[r2SCAN] Y2ScNi9 (space group R-3m): product of resistivity and electron mean free path along the least favourable axis = 20.0 ×10⁻¹⁶ Ω m², degree of spin polarization of the current = 4 %
[r2SCAN+rVV10] BaAg2SnSe2S2 (space group C2, No. 5): average Bader volume of Ag = 22.1 Å3, average Bader volume of Ba = 27.1 Å3, average Bader volume of Sn = 18.4 Å3, average Bader volume of Se = 31.8 Å3, average Bader volume of S = 28.3 Å3
[r2SCAN+rVV10] Sr2TbPaP4 (space group P2/m) (remark: 4f levels left out): calculated smallest direct band-gap energy Eg,dir = 0.57 eV, calculated SOC-corrected band gap = 0.48 eV, calculated Eg^dir (with SOC) = 0.52 eV
[r2SCAN] NiZn15 (space group P-6m2, No. 187): Ni 3d partial density of states at the Fermi level per eV per Ni atom = 0.27, Zn 3d partial density of states at the Fermi level per eV per Zn atom = 0.004
[r2SCAN] BaIn4Sn2 (space group Cmmm, No. 65): Sn 5s PDOS per atom integrated over occupied states = 1.5, tin 5s band centre (filled states only, Fermi level at zero) = -7.20 eV, Sn 5p PDOS per atom integrated over occupied states = 2.9, tin 5p band centre (filled states only, Fermi level at zero) = -2.72 eV
[r2SCAN+rVV10] Tl3Bi2UTe6 (space group C2/m, No. 12): net magnetization = 0.00 μB per atom
[r2SCAN+rVV10] Sr3LaAs3 (space group P213, No. 198): effective mass of electrons = 1.20 m_e
[HSE06] Ba7PSe5 (space group Cmcm): calculated energy band gap = 0.00 eV
[r2SCAN] TaAgAu4 (space group P4/mmm, No. 123): average Bader volume of Ta = 14.1 Å3, average Bader volume of Ag = 15.7 Å3, average Bader volume of Au = 18.7 Å3
[r2SCAN+rVV10] FrNpSe2 (space group P63/mmc, No. 194): net magnetization = 0.00 μB per atom
[r2SCAN+rVV10] Au3InBi2 (space group Cmcm): closest Au–Au contact distance = 2.78 Å, minimum Au–In interatomic distance = 2.84 Å, minimum Au–Bi interatomic distance = 2.94 Å
[r2SCAN] CrRuZn2 (space group P4mm): formation energy = 0.00 eV per atom
[r2SCAN] VFe2Rh (space group P4/mmm, No. 123): reflectivity at 450 nm = 64 %, reflectivity at 550 nm = 66 %, reflectivity at 633 nm = 64 %, reflectivity at 650 nm = 63 %
[r2SCAN+rVV10] Nb3Ir2Se10 (space group P-1): formation energy = -0.70 eV per atom
[r2SCAN] Ti2Ni3In2 (space group R-3m, No. 166): product of resistivity and electron mean free path along the least favourable axis = 42.5 ×10⁻¹⁶ Ω m²
[r2SCAN shifted to the HSE06 gap] RbCeVO5 (space group C2/c): long-wavelength refractive index = 1.94, electronic contribution to the dielectric constant = 3.76, refractive index at a wavelength of 589 nm = 2.00, long-wavelength Δn = 0.157, birefringence at 589 nm = 0.172, Abbe number (νd) = 22
[r2SCAN with spin–orbit coupling] CsRbB2Br8 (space group P-3, No. 147): magnitude of the valence-band spin splitting = 0.00 meV, k-linear spin-splitting coefficient of the valence band = 0.00 eV Å, CB spin splitting = 0.00 meV, SOC-induced spin-splitting parameter α (conduction band) = 0.00 eV Å
[r2SCAN] Ti7Sn4 (space group R-3m, No. 166): atomic volume = 19.2 Å^3/atom
[r2SCAN] Sr2Ni12P7 (space group P-6, No. 174): ε2^inter(3 eV) = 8.0, ε2^inter(5 eV) = 6.6
[r2SCAN] Na4ThMo4O16 (space group I41/a): O 2p PDOS per atom integrated over occupied states = 4.8, occupied O 2p band center relative to the valence band maximum = -1.70 eV
[r2SCAN] Mg3Ni2Ga9 (space group Immm, No. 71): dip position in the reflection spectrum = 480 nm, reflectivity at the dip = 64 %
[r2SCAN] Y2Co12As7 (space group P-6, No. 174): net magnetization = 0.46 μB per atom [experiment: Y2Co12As7 (P63/m): saturation moment per atom = 0.18 μB (powder, 1.8 K, SQUID magnetometry at 7 T)]
[r2SCAN] In2Ga3Sn2 (space group P-1, No. 2): Ga 4p PDOS per atom integrated over occupied states = 2.1, gallium 4p band centre (filled states only, Fermi level at zero) = -3.81 eV, Sn 5s PDOS per atom integrated over occupied states = 1.4, tin 5s band centre (filled states only, Fermi level at zero) = -6.76 eV, Sn 5p PDOS per atom integrated over occupied states = 2.3, tin 5p band centre (filled states only, Fermi level at zero) = -2.95 eV
[r2SCAN+rVV10] C7H8Cl3N4ORe (space group P-1, No. 2): incompressibility = 15 GPa
[r2SCAN] YTi2Ir2 (space group I4/mmm, No. 139): incompressibility = 156 GPa
[r2SCAN] TaNiP (space group P21/m, No. 11): Ta 5d PDOS per atom integrated over occupied states = 4.3, tantalum 5d band centre (filled states only, Fermi level at zero) = -3.64 eV, Ni 3d PDOS per atom integrated over occupied states = 8.8, nickel 3d band centre (filled states only, Fermi level at zero) = -2.91 eV, P 3p PDOS per atom integrated over occupied states = 3.7, phosphorus 3p band centre (filled states only, Fermi level at zero) = -6.12 eV
[r2SCAN+rVV10] Ra2N2I (space group C2/c): net magnetization = 0.00 μB per atom
[r2SCAN] ScHf2Co3 (space group P4/mmm, No. 123): ε2^inter(3 eV) = 18, ε2^inter(5 eV) = 12
[r2SCAN] Sr5Cu (space group Cm, No. 8): crystal density = 2.93 g/cm^3
[r2SCAN] YNi4ZnGa2 (space group R-3m): ε2^inter(3 eV) = 7.5, ε2^inter(5 eV) = 6.6
[r2SCAN shifted to the HSE06 gap] Na3Pa2TaN6 (space group C2/m, No. 12): long-wavelength refractive index = 2.54, electronic contribution to the dielectric constant = 6.44, refractive index at a wavelength of 589 nm = 2.71, long-wavelength Δn = 0.513, birefringence at 589 nm = 0.624, Abbe number (νd) = 10
[r2SCAN shifted to the HSE06 gap] La2Tc2O9 (space group P-1, No. 2): long-wavelength refractive index = 2.89, electronic contribution to the dielectric constant = 8.36, refractive index at a wavelength of 589 nm = 2.07, long-wavelength Δn = 1.076, birefringence at 589 nm = 0.989, optical absorption edge at 1 μm⁻¹ (direct transitions only) = 1.01 eV